{"formula": "LaRu2P2(101) surface", "sg": "I4/mmm, No. 139", "case": "thickness t = 3.8 Å", "xc": "PW91", "theoretical band gap Eg [eV]": 0.00, "lab value": "bulk LaRu2P2 (I4/mmm): band gap 0 eV (a metal, no gap)"}
{"formula": "α-cristobalite SiO2", "sg": "P41212", "case": "(001) surface, 21.1 Å film", "xc": "HSE06@PBE", "theoretical Eg (direct) [eV]": 5.777, "lab value": "bulk SiO2 (P42/mnm): optical gap 8.75 eV (single crystal, 290 K, optical absorption threshold)"}